Computed values

In experiments on LiIn (Fd-3m), a = 6.8 Å (B32) and the density is 5.158 g/cm³ (single crystal, 293 K). At the r2SCAN level, B32 LiIn shows an a-axis lattice constant of 6.818 Å, a ρ_calc of 5.104 g/cc, an average nearest-neighbor distance of 2.952 Å and a d_min(In–any atom) of 2.952 Å.
At the PBE level, Y3VB7 in Cmcm shows an a-axis lattice constant of 3.438 Å, a unit-cell parameter b of 15.93 Å and a c-axis length of 9.418 Å.
According to PBE, K₂HgSnCl₆ in P4/mmm, tetragonal has an a-axis lattice constant of 5.452 Å, a c-axis length of 10.89 Å, a ρ_calc of 3.130 g/cc and an average nearest-neighbor distance of 2.891 Å.
At the PBE level, LiV₂O₄ in P2₁/m, monoclinic ([001] axis strained uniaxially by -1.5%) shows an a-axis lattice constant of 5.044 Å, a unit-cell parameter b of 5.802 Å, a c-axis length of 5.217 Å, a ρ_calc of 3.761 g/cc, an average nearest-neighbor distance of 1.925 Å and a min. O–1NN distance of 1.878 Å.
According to PBEsol, TiNiSi₂ in P4/mmm, tetragonal ([001] axis strained uniaxially by +3%) has an a-axis lattice constant of 3.741 Å, a c-axis length of 3.599 Å, a ρ_calc of 5.364 g/cc, an average nearest-neighbor distance of 2.596 Å, a min. Ti–1NN distance of 2.596 Å and a distance from Ti to its farthest first-shell neighbor of 2.646 Å.
According to PBEsol, Nb3V2N5 in Amm2 (-1% biaxial strain in the (100) plane) has an a-axis lattice constant of 2.781 Å, a unit-cell parameter b of 14.13 Å, a c-axis length of 4.890 Å, a ρ_calc of 7.788 g/cc, an average nearest-neighbor distance of 2.122 Å and a min. Nb–1NN distance of 2.166 Å.
According to PBEsol, Ti3VO8 in Cm (+1% biaxial strain in the (001) plane) has an a-axis lattice constant of 12.21 Å, a unit-cell parameter b of 3.751 Å, a c-axis length of 6.459 Å, a ρ_calc of 3.791 g/cc, an average nearest-neighbor distance of 1.844 Å and a min. V–1NN distance of 1.795 Å.
According to PBEsol, BaMoS₃ in P6₃/mmc, hexagonal (+0.8% (112̄0) biaxial strain) has an a-axis lattice constant of 6.671 Å, a c-axis length of 5.802 Å, a ρ_calc of 4.927 g/cc, an average nearest-neighbor distance of 2.602 Å, a min. S–1NN distance of 2.426 Å and a distance from S to its farthest first-shell neighbor of 2.430 Å.
According to r2SCAN, AlBNP in Cm, monoclinic ([001] axis strained uniaxially by -0.5%) has an a-axis lattice constant of 12.23 Å, a unit-cell parameter b of 3.156 Å, a c-axis length of 5.049 Å, a ρ_calc of 2.866 g/cc, an average nearest-neighbor distance of 1.793 Å and a min. B–1NN distance of 1.571 Å.
Experimentally, unstrained Sr3CrN3 (P63/m) has a = 7.724, c = 5.249 Å (single crystal, single-crystal X-ray diffraction). At the PBE level, Sr3CrN3 in P63/m (+3% uniaxial strain along [1-100]) shows an a-axis lattice constant of 8.000 Å, a c-axis length of 5.190 Å, a ρ_calc of 4.181 g/cc, an average nearest-neighbor distance of 2.124 Å, a min. Cr–1NN distance of 1.723 Å and a distance from Cr to its farthest first-shell neighbor of 1.728 Å.
In experiments on InTe (tetragonal, I4/mcm), the density is 6.29 g/cm³. At the PBE+D3(BJ) level, InTe in P6̄m2, hexagonal shows an a-axis lattice constant of 4.324 Å, a c-axis length of 17.39 Å, a ρ_calc of 5.719 g/cc, an average nearest-neighbor distance of 2.825 Å and a d_min(In–any atom) of 2.789 Å.
At the PBEsol level, ZnMnTe₂ in Pmmm, orthorhombic (+1.5% (010) biaxial strain) shows an a-axis lattice constant of 4.025 Å, a unit-cell parameter b of 3.937 Å, a c-axis length of 5.758 Å, a ρ_calc of 6.834 g/cc, an average nearest-neighbor distance of 2.815 Å and a min. Zn–1NN distance of 2.815 Å.